Simulation summary

Formula	Symmetry	System	Theory	Remark	Result	experiment
wurtzite cadmium monosulfide	-	+1.5% equibiaxial strain in (0001)	PBE	-	V/N 27 Å^3/atom	unstrained CdS (P63mc): volume 25.12 Å³/atom (diffraction)
Si5C3Ge2	R3m	+2.25% shear strain between [0001] and [1-100]	PBEsol	-	mean distance to the closest neighbouring atom 1.991 Å; minimum distance from Ge to its nearest neighbors 2.301 Å; maximum first-shell Ge–neighbour separation r_max 2.403 Å	-
HfTiZr2O8	P-1	-3% biaxial strain in the (001) plane	HSE06	-	calculated electronic band gap 4.1 eV	-
NaHZr2O5	Cm	-	BLYP	doubtful: it includes the strain energy of another functional's geometry	formation energy -2.9 eV/atom	-
beta′-molybdic anhydride	-	-0.5% equibiaxial strain in (001)	r2SCAN	-	energy difference ΔE with respect to the unstrained lattice 0.237 meV atom⁻¹; ⟨σ∥⟩ (tension positive) -0.563 GPa	-
GdPtTl	Pnma, no. 62	-	PBE+U	-	maximum spin magnetic moment on a single atom 6.940 Bohr magnetons	-
Ga2In2AsSb3	Pm, no. 6	-	r2SCAN	-	density of states N(E) averaged over approximately EF ± 0.2 eV 0.048 states/eV per atom	-
NbZrV2Si4	Pmm2, no. 25	12 GPa	PBEsol	-	V/N 14 Å^3/atom	-
Mg2LuTaO6	P4/mmm	-	r2SCAN	-	effective mass of electrons 0.27 m_e	-
Fe2PdNi9	Cmmm, no. 65	-	EAM (force field)	-	bulk modulus B 160 GPa	-
diantimony tritelluride	-	nanosheet	LAK	-	IP 4.9 eV	-
W2MoGe3Si3	I4mm, no. 107	biaxially strained by +2% in the (001) plane, cell otherwise fixed	r2SCAN	-	mean distance to the closest neighbouring atom 2.613 Å; minimum distance from W to its nearest neighbors 2.597 Å; maximum first-shell W–neighbour separation r_max 2.816 Å	-